First-principles data

| Compound | Space group | System | Theory | Remark | Result | experimental value |
|---|---|---|---|---|---|---|
| Ba5P3 | Cmcm | - | r²SCAN+rVV10 | - | crystal density 3.45 g cm⁻³; energy above the convex hull of competing phases 115 meV per atom; E_coh 3.80 eV per atom; DOS at the Fermi level 0.27 per eV per atom | - |
| rhombohedral LaGaO3 | - | ion: O, by: vacancy, directions: 3 | r²SCAN (on a learned potential's structures, which DFT didn't relax again where its forces were small, with any size correction from that potential's own relaxations) | here with no correction for the supercell's size | oxygen vacancy migration energy for three-dimensional diffusion 0.43 eV | - |
| Ni9Pt4SiTe25 | P3 | - | r²SCAN | - | net magnetic moment μ 0.0 μB/atom | - |
| Si | C2/m | - | r²SCAN | - | calculated bandgap 0.3 eV | Si (phase not stated): band gap = 1.1 eV (indirect, bulk) |
| Tl3YO6 | Ia-3 | - | HSE06 | - | enthalpy of formation -1.3 eV per atom | - |
| Ba11Bi4Te5 | Cc | - | r²SCAN+rVV10 | - | mean atomic volume 43 Å³/atom | - |
| NaBa3Cu5Ag | P21/m | - | r²SCAN | - | enthalpy of formation 0.0 eV per atom | - |
| LuHf2IrGeAs | Pmmn | - | r²SCAN | - | mean atomic volume 20 Å³/atom | - |
| ZrSnSi | P4/nmm | - | r²SCAN | - | calculated bandgap 0.0 eV | - |
| Ni3Si | Pm-3m | (111) surface, slab: large | r²SCAN | - | H adsorption energy (r2SCAN) -1.05 eV; O adsorption energy (r2SCAN) -0.31 eV; hydrogen adsorption energy minus oxygen adsorption energy with the r2SCAN meta-GGA functional -0.74 eV | - |
| V4Mo2N7 | P6_3mc | - | r²SCAN | - | maximum local moment m_max 1.10 μB; saturation magnetic polarisation Js 0.00 T; spin polarization ratio at the Fermi energy (absolute value) 0.00 %; energy change from FM to the most stable non-FM ordering -116 meV per magnetic atom | - |
| CaTa2O5(OH)2 | Amm2 | - | r²SCAN+rVV10 | - | mean atomic volume 12 Å³/atom | - |
| Ta2O5 | P6/mmm | - | r²SCAN | - | mean atomic volume 21 Å³/atom | Ta2O5 (Pmmm): volume = 12.73 Å³/atom (diffraction) |
| CdSiAs2 | Pna2_1 | - | derived from a search for surface states (r²SCAN) | may differ on a face or cut of like energy | semilocal Eg(surface)/Eg(bulk) 98 % | - |
| TaNiB2 | Cmcm | - | PBEsol | - | mean atomic volume 9 Å³/atom | TaNiB2 (Pnma): volume = 9.58 Å³/atom (diffraction) |
| Y3FeO6 | Cmc21 | - | r²SCANh | - | maximum local moment m_max 3.72 μB; saturation magnetic polarisation Js 0.44 T; energy change from FM to the most stable non-FM ordering 1 meV per magnetic atom | - |